Simulation summary

Q: What does DFT-PBEsol give for ScMn<sub>2</sub>B<sub>6</sub> (Immm, No. 71)?
A: The optical reflectance for 589 nm light is 52.32 %, the refractive index at a wavelength of 589 nm is 2.678, the k at 589 nm is 2.990, the refractive index at a wavelength of 193 nm is 1.782 and the k at 193 nm is 2.230.

Q: What does PBEsol+DMFT give for CsMnBr<sub>3</sub> (P6<sub>3</sub>/mmc, No. 194) ((0001) in-plane biaxial strain of +2%) (remark: not the ground state)?
A: The largest persistent d-electron local moment in the paramagnet is 4.848 μB and the largest instantaneous d-shell magnetic moment is 4.863 μB.

Q: What does r2SCAN+D3(BJ)-ATM give for C<sub>4</sub>H<sub>10</sub>N<sub>2</sub>O<sub>4</sub> (P2<sub>1</sub>2<sub>1</sub>2<sub>1</sub>, No. 19)?
A: The CBM effective mass is 3.15 m₀.

Q: What does DFT-HSE06 give for Ba2BiTaO6 (C2/m) (+1.5% uniaxial strain along [001], other dimensions held)?
A: The strong optical absorption onset E<sub>onset</sub> at 10 μm⁻¹ is 4.285 eV, the optical reflectance for 589 nm light is 13.82 %, the refractive index at a wavelength of 589 nm is 2.184, the k at 589 nm is 0.000, the refractive index at a wavelength of 193 nm is 2.601 and the k at 193 nm is 1.127.

Task: estimate the MACE-MPA-0 (machine-learned potential) result for WC (F-43m, No. 216).
Answer: V/N 12.5 Å³ per atom
Experiment gives WC (P-6m2) a volume of 10.32 Å³/atom (diffraction).

Task: estimate the DFT-HSE06 result for Ta4TiVFe2 (P4/mmm).
Answer: calculated VBM–CBM gap 0.00 eV

Q: What does rev-vdW-DF2 give for WSeTe (Cm, No. 8)?
A: The V/N is 23.6 Å³ per atom.

Task: estimate the DD-r2SCANH result for V2MoO8 (Cmm2) (+0.75% uniaxial strain along [100]).
Answer: calculated VBM–CBM gap 2.23 eV

Task: estimate the DFT-HSE06 result for Ti<sub>2</sub>CrN<sub>3</sub> (I4/mmm, No. 139) ((001) in-plane biaxial strain of -0.75%).
Answer: magnetization M 0.31 μ_B/atom

Q: What does SCAN+rVV10 give for Nb<sub>3</sub>CrN<sub>4</sub> (R-3m, No. 166) (at the lattice parameters of Hf<sub>3</sub>CrN<sub>4</sub>) (remark: doubtful)?
A: The magnetization M is 0.31 μ_B/atom.

Task: estimate the AM05 result for L12-ordered CoPt<sub>3</sub> (spin-parallel state).
Answer: V/N 13.9 Å³ per atom
Measurements on CoPt3 (Pm-3m) find a volume of 14.06 Å³/atom (diffraction).

Task: estimate the LAK result for TaNbCo<sub>2</sub>Si<sub>4</sub> (P-4m2, No. 115) (remark: doubtful: it includes the strain energy of another functional's geometry).
Answer: formation energy per atom -0.06 eV atom⁻¹

Task: estimate the DFT-PBEsol result for Pb<sub>6</sub>CdSTe<sub>6</sub> (R3m, No. 160).
Answer: CBM effective mass 0.15 m₀

Task: estimate the DFT-HSE06 result for MgCdSc<sub>3</sub>Ag (I4/mmm, No. 139) ((110) in-plane biaxial strain of +1%).
Answer: calculated VBM–CBM gap 0.00 eV

Task: estimate the DFT-r2SCAN result for GeSi<sub>7</sub>C<sub>2</sub> (R3m, No. 160) ((11-20) in-plane biaxial strain of -0.5%).
Answer: density of states N(E) averaged over approximately E<sub>F</sub> ± 0.2 eV 0.068 states/eV per atom, elastic strain energy 0.729 meV/atom and mean biaxial stress (tension positive) -1.378 GPa

Task: estimate the DFT-PBEsol result for KB<sub>2</sub>SbO<sub>6</sub> (R-3, No. 148) (remark: doubtful).
Answer: harmonic mean of the directional hole effective masses 3.217 m₀

Task: estimate the r2SCAN+rVV10 result for CI<sub>3</sub>F (Pnma, No. 62) (P = 3 GPa).
Answer: V/N 26.5 Å³ per atom

Q: What does DFT-PBEsol give for HfFe<sub>2</sub> (Fd-3m, No. 227) (collinear uudd ordering)?
A: The mean nearest-neighbour (NN) spacing is 2.570 angstrom.

Task: estimate the SevenNet-0 (machine-learned potential) result for SrLuAgSSe<sub>2</sub> (Cmcm, No. 63).
Answer: K<sub>0</sub> 52 GPa

Q: What does PBEsol0 give for Li<sub>3</sub>UO<sub>4</sub> (I4/mmm, No. 139)?
A: The calculated VBM–CBM gap is 4.08 eV.

Q: What does DFT-PBEsol give for Ba2AgB2O6 (C2/m)?
A: The V/N is 14.0 Å³ per atom.

Task: estimate the SevenNet-l3i5 (machine-learned potential) result for FeGe<sub>2</sub> (P4<sub>2</sub>/mnm, No. 136).
Answer: K<sub>0</sub> 78 GPa

Q: What does DFT-r2SCAN give for LuFeNO (P4/mmm, No. 123) (remark: doubtful)?
A: The elastic Debye temperature θ<sub>D</sub> is 457.9 K.

Task: estimate the DFT-HSE06 result for FeCo<sub>10</sub>Ni (Pmm2, No. 25) (P = 20 GPa).
Answer: calculated VBM–CBM gap 0.00 eV

Task: estimate the PET-OMat-S (machine-learned potential) result for Ta<sub>2</sub>NbN<sub>3</sub> (P-6, No. 174) (+1.5% equibiaxial strain in (0001), other strain components zero).
Answer: elastic strain energy 11.27 meV/atom and mean biaxial stress (tension positive) 10.02 GPa

Q: What does DFT (LDA) give for Ir<sub>3</sub>Ga (Fm-3m, No. 225)?
A: The density of states N(E) averaged over approximately E<sub>F</sub> ± 0.2 eV is 1.950 states/eV per atom, the ⟨v<sub>F</sub>⟩ is 1.864 10⁵ m/s and the largest atomic spin magnetic moment is 0.000 μB.

Task: estimate the SevenNet-0 (machine-learned potential) result for TiTe<sub>2</sub> (C2/m, No. 12) (remark: doubtful: it includes the strain energy of another functional's geometry).
Answer: formation energy per atom -0.74 eV atom⁻¹
As measured, TiTe2 (P-3m1) has a formation enthalpy of -50.9 kcal/mol.

Task: estimate the DFT (LDA) result for Pt2SSeTe2 (R3m, No. 160).
Answer: formation energy per atom -0.08 eV atom⁻¹

Q: What does DFT-r2SCAN give for Zn2SSe (Pmn21)?
A: The V/N is 21.1 Å³ per atom.

Q: What does DFT-PBEsol give for Co5Pd2Ni5 (C2/m) (-3% biaxial strain in the (010) plane)?
A: The calculated VBM–CBM gap is 0.00 eV.

Q: What does DFT-PBEsol give for La<sub>6</sub>UO<sub>12</sub> (R-3, No. 148) ((0001) in-plane biaxial strain of +1.5%) (remark: doubtful)?
A: The harmonic mean of the directional hole effective masses is 3.335 m₀.

Q: What does DFT-PBEsol give for Al<sub>4</sub>CO<sub>4</sub> (Cmc2<sub>1</sub>, No. 36) ((001) in-plane biaxial strain of +1%) (remark: doubtful)?
A: The harmonic mean of the directional hole effective masses is 5.603 m₀.